Computed values

* ottemannite tin sesquisulfide (Pnma, no. 62): vdW-DF2 lattice constant a 9.474 Å, lattice constant b 3.943 Å, lattice constant c 14.611 Å; vs measured: a = 8.864, b = 3.747, c = 14.02 Å (diffraction, on the paper's own axes)
* antimony arsenide (R3m, no. 160), on the r2SCAN+rVV10 structure: HSE06 with spin-orbit coupling calculated band gap 0.00 eV; vs measured: band gap = 0 eV (metallic, no gap)
* bismuth copper oxyselenide (P4/nmm, no. 129): vdW-DF3-opt2 formation energy -0.73 eV per atom
* CaTa2O6 (Pnma), on the r2SCAN structure: r2SCAN with spin-orbit coupling, by independent particles and with the shift to HSE06's gap, where absorption reaches 1 per μm calculated optical gap 5.24 eV; vs measured: CaTa2O6 (phase not stated): band gap = 4.0 eV
* thallium chloride (Pm3̄m, no. 221): rVV10 elastic constant C33 48.6 GPa, elastic constant C44 10.3 GPa, elastic constant C66 10.3 GPa; vs measured: C44 = 7.6 GPa (single crystal)
* pyrochlore yttrium dititanate: r2SCANh calculated band gap 4.21 eV
* auricupride (Cu₃Au): revPBE isotropic shear modulus 42.3 GPa, isotropic Young's modulus 114 GPa, isotropic Poisson's ratio 0.353, elastic constant C11 162 GPa, elastic constant C12 113 GPa, elastic constant C13 113 GPa; vs measured: C11 = 190.7 GPa (single crystal), C12 = 135 GPa (L1_2, single crystal, 298 K); Cu3Au (fcc, Fm-3m): Young's modulus = 114.74 GPa (polycrystal)
* BiTeI (P3m1), on the r2SCAN+rVV10 structure: G0W0 and the Wannier-Mott model, for the lowest exciton, which may be dark or indirect (remark: with the binding by the Wannier–Mott model) calculated optical gap 1.80 eV; vs measured: band gap = 0.38 eV